Simulation summary

Crystal & Symmetry & System & Method & Remark & Result & expt. \\
\hline
trigonal ordered PtS0.5Se1.5 & P3m1 & - & DFT-LDA & - & density of electronic states g(E) within roughly 0.4 eV on either side of the Fermi level 0.241 states/eV per atom & - \\
tetragonal O4SiZr & I41/amd & neutral silicon antisite on the zirconium site, relative to the pure elements, supercell of 36 atoms & MACE-MPA-0 (machine-learned potential) & - & formation enthalpy 6.45 eV & - \\
cubic W & Im-3m & (111) facet, 12.9-Å-thick slab & DFT-LDA & - & density of electronic states g(E) within roughly 0.2 eV on either side of the Fermi level 0.616 states/eV per atom & - \\
rhombohedral CNTaTi & R3m & antimony replacing tantalum, site fraction 1/7 & DFT (r2SCAN) & - & substitution energy 6.42 eV & - \\
monoclinic O2Zr & P21/c & (100) facet, 5.1-Å-thick slab & DFT (PBEsol) & - & mean nearest-neighbor separation 2.001 angstrom; separation of the film's two opposite outermost atomic planes 4.208 angstrom; minimum interatomic distance 1.933 angstrom & - \\
ordered Sc2S1.5Se1.5 & - & lead replacing scandium (next to 4 S and 2 Se) in a sheet, site fraction 1/8 & hybrid DFT (HSE06) & doubtful & net spin magnetic moment per cell 0.500 μB; maximum atom-resolved spin moment 0.082 μB & - \\
Cd4HgSTe4 & Imm2 & - & DFT (PBEsol) & - & density 6.142 g/cm³; mean nearest-neighbor separation 2.699 angstrom; cell parameter a 4.516 angstrom; b 22.59 angstrom; unit-cell parameter c 6.322 angstrom; Hg–neighbour distance averaged over the 4 closest atoms 2.726 angstrom & - \\
zinc-blende SeZn & - & (110) facet, 8.1-Å-thick slab & Stillinger-Weber (force field) & - & surface energy 0.95 J/m2 & surface energy 0.6 J/m² ((110) face, fracture energy, fracture experiments) \\
orthorhombic Co3Fe2O8Zn & Imm2 & - & DFT (PBEsol) & - & Co–neighbour distance averaged over the 4 closest atoms 1.904 angstrom & - \\
cubic ordered CdTe0.75S0.25 & P-43m & - & PET-OMat-S (machine-learned potential) & - & G_VRH 13.09 GPa; E_VRH 35.20 GPa; mixing energy relative to CdTe and CdS in the F-43m structure 23.34 meV/atom; Poisson's ratio from the Hill-averaged bulk and shear moduli 0.345; longitudinal wave velocity of the polycrystalline aggregate 3.218 km s⁻¹; aggregate shear-wave velocity V_S 1.565 km s⁻¹ & - \\
triclinic GeO6SiSn & P1 & - & hybrid DFT (HSE06) & doubtful: it includes the strain energy of another functional's geometry & mixing energy relative to SnSi2O6 and SnGe2O6 in the C2 structure 3.451 meV/atom & - \\
A15 Nb3Pb & - & - & DFT (PBE) & - & cell parameter a 5.367 angstrom & a = 5.333 Å (diffraction) \\
B2 RuZr & - & - & DFT (r2SCAN) & - & density of electronic states g(E) within roughly 0.4 eV on either side of the Fermi level 0.278 states/eV per atom & - \\
tetragonal ordered Sc0.6In0.2Al0.2N & I4mm & - & DFT-LDA & doubtful: it includes the strain energy of another functional's geometry & ΔE_f -1.67 eV atom⁻¹ & - \\
orthorhombic CuMgO2 & Pmn21 & - & SevenNet-0 (machine-learned potential) & - & mean atomic volume 12.0 A^3/atom & - \\
Ca2N & - & (11-20) film, about 9 Å thick, with Ba for the outermost Ca & DFT (r2SCAN) & - & work function φ 2.02 eV & - \\
GaAlN2 & Cm & neutral Ga vacancy (site 3 of 3), 36-atom cell & DFT (PBEsol) & - & average outward displacement of the defect's nearest neighbors 0.155 angstrom; maximum host-atom displacement 0.162 angstrom & - \\
BiSb3Te6 & - & atomically thin sheet & DFT (r2SCAN) & - & VBM depth below vacuum 5.18 eV & - \\
orthorhombic CoGeNiSi & Pmc21 & (010) facet, 5.8-Å-thick slab & DFT (r2SCAN) & - & calculated band gap 0.00 eV & - \\
rhombohedral SSeW & R3m & atomically thin sheet, 1-layer slab & HSE06@PBE & - & calculated band gap 2.37 eV & SSeW (R3m): optical gap 1.77 eV (film, 1 layer, 295 K, micro-photoluminescence peak) \\
tetragonal ordered GaAs0.2Sb0.8 & I-4m2 & (100) facet, 4.3-Å-thick slab & revPBE & - & VBM depth below vacuum 4.62 eV & - \\
L10 CuNi & - & (110) facet, 3.5-Å-thick slab & DFT (r2SCAN) & doubtful & density of electronic states g(E) within roughly 0.2 eV on either side of the Fermi level 1.698 states/eV per atom & - \\
rhombohedral GaInS3 & R32 & (10-10) facet, 5.6-Å-thick slab & DFT (PBE) & - & conduction band minimum below the vacuum level 4.45 eV & - \\
Sc2InAl2N5 & R-3m & - & DFT (r2SCAN) & - & cell parameter a 3.096 angstrom; unit-cell parameter c 37.72 angstrom & - \\